{"formula": "tetragonal HgHfPd", "sg": "P4/nmm", "case": "on the lattice of MgHfPd", "xc": "BEEF-vdW", "theoretical band gap [eV]": 0.00}
{"formula": "monoclinic Sc2PdPtZn", "sg": "Cm", "xc": "HSE06 hybrid DFT", "theoretical band gap [eV]": 0.00}
{"formula": "tetragonal Be2CuInS4", "sg": "I-42m", "case": "on the lattice of Be2CuGaS4", "xc": "M06-SX", "theoretical band gap [eV]": 3.41}
{"formula": "InAl3SbAs3", "sg": "P3m1", "case": "+3% biaxial strain in the (10-10) plane, other dimensions held", "xc": "HSE06 hybrid DFT", "theoretical band gap [eV]": 0.73}
{"formula": "tetragonal LaCo2B2", "sg": "I4/mmm", "case": "at 12 GPa", "xc": "HSE06 hybrid DFT", "theoretical band gap [eV]": 0.00, "experimental value": "LaCo2B2 (I4/mmm) at ambient pressure: band gap = 0 eV (metallic, no gap)"}
{"formula": "tetragonal Cs2RbTlCl4", "sg": "I4/mmm", "case": "-1% uniaxial strain along [001]", "xc": "HSE06 hybrid DFT", "theoretical band gap [eV]": 4.96}
{"formula": "rhombohedral ordered Bi2Se0.5Te2.5", "sg": "R-3m", "xc": "HISS", "theoretical band gap [eV]": 0.83}
{"formula": "tetragonal Zr2CuAl", "sg": "I4/mmm", "xc": "DFT (PBEsol)", "theoretical band gap [eV]": 0.00}
{"formula": "monoclinic AsP5", "sg": "Cm", "xc": "optB88-vdW", "theoretical band gap [eV]": 0.36}
{"formula": "rhombohedral CsFeF6", "sg": "R-3m", "xc": "evGW0@r²SCAN", "theoretical band gap [eV]": 6.98}
{"formula": "tetragonal MgPbC4N4S4", "sg": "I-4", "xc": "HSE06 hybrid DFT", "theoretical band gap [eV]": 2.98}
{"formula": "triclinic Li3MgSc4Pt4", "sg": "P-1", "xc": "DFT (PBEsol)", "theoretical band gap [eV]": 0.00}